Compound; Symmetry; Method; Formation energy [eV/atom]; expt.
GaRhReV; F-43m; r²SCAN; -0.4; -
HgF2; Fm-3m; r2SCAN+D4; -1.6; formation enthalpy = -405 kJ/mol (298 K)
TaTiH3; P4/nmm; r²SCAN; -0.4; -
Ge4Ir6As4S9; Cmc21; r²SCAN; -0.6; -
ZrIn2Br6; Fm-3m; r²SCAN; -1.2; -
RbNaPb2O3; R32; r²SCAN; -1.4; -
Li4MgSb2; R3m; r²SCAN; -0.7; -
K2Si2O5 (potassium disilicate); P63; r2SCAN+rVV10; -2.8; K2Si2O5 (phase not stated): formation enthalpy = -593.5 kcal/mol (298 K, crystalline, from the elements)
CdNaAs; Pnma; r²SCAN; -0.5; -
rutile-type PdF2; P42/mnm; r2SCAN+rVV10; -1.4; formation enthalpy = -495 kJ/mol (at 298 K, by solution calorimetry)
TiS3 (titanium trisulfide); P21/m; r2SCAN+rVV10; -1.2; -
AlAsO4 (aluminum arsenate); I41md; r²SCAN; -2.2; AlAsO4 (P3121): formation enthalpy = -1431.1 kJ/mol, or -2.4721 eV/atom (298.15 K)